PBE0 predicts that RbO2Cl (space group Cmcm) ([001], [100] shear strain component = +5.4%) has a calculated lowest direct band-gap energy E_dir of 5.530 eV.
evGW0@PBEsol gives RbAuS (space group Cmcm) (on the lattice of KAuS) a calculated lowest direct band-gap energy E_dir of 3.488 eV.
EV93 predicts that YAgSe2 (space group P-3m1) has a calculated band gap of 1.37 eV.
GGA-PBEsol predicts that NaCuSe (space group P-6m2) has a mean atomic volume of 20.1 Å^3/atom. In the lab, NaCuSe (P4/nmm) shows a volume of 19.11 Å³/atom (diffraction).
r²SCAN+rVV10 predicts that Mg2Cd2ZnSe5 (space group Imm2) has a formation enthalpy of -1.02 eV/atom.
rVV10 predicts that ordered PtS0.5Se1.5 (space group Cm) (at 6 gigapascals) has a lowest zone-center optical phonon frequency (negative if imaginary) of 91.09 cm⁻¹.
AM05 gives CaMg2La (space group Immm) a mean atomic volume of 30.2 Å^3/atom.
PET-MAD-S 1.6 (machine-learned potential) predicts that LaScPt2Ga2 (space group P-3m1) has a c44 of 20.60 GPa, a Hill-averaged Poisson ratio of 0.355, a polycrystalline P-wave velocity of 3.668 km/s, a polycrystalline transverse sound velocity of 1.740 km/s and an elastic Debye temperature θD of 215.2 K.
r2SCAN meta-GGA predicts that MgHf3N (space group Pm-3m) has a mean atomic volume of 17.6 Å^3/atom.
r²SCAN0 predicts that AgAuCdGeTe4 (space group I-4) has a mean atomic volume of 31.5 Å^3/atom.
r²SCAN+rVV10 gives Ga2Sc2AlN5 (space group R3m) a calculated lowest direct band-gap energy E_dir of 1.777 eV.
r²SCAN+rVV10 predicts that Sc2Co3PtAg2 (space group Fmmm) has a density of states N(E) averaged over approximately EF ± 0.4 eV of 0.507 states/eV per atom, a spin polarisation in the vicinity of the Fermi level of -54.42 % and a highest spin moment of any atom of 1.498 μ_B.